{"formula": "zircon-type O4VY", "case": "Al_V, substitution level 1/6", "xc": "HSE06", "calculated widest gap near the Fermi level [eV]": 2.817, "calculated gap between filled and empty levels [eV]": 0.000, "net spin moment of the cell [μB]": 2, "largest spin moment on one atom [μB]": 0.403, "measured": "undoped O4VY (I41/amd): optical gap = 3.7 eV (powder, 295 K, inflection point of the photoluminescence excitation edge)"}
{"formula": "Mg8Ag2In", "sg": "Imm2", "case": "(010) surface, 21.3 Å film", "xc": "PBEsol", "density of states within about 0.2 eV of the Fermi level [states/eV per atom]": 0.385}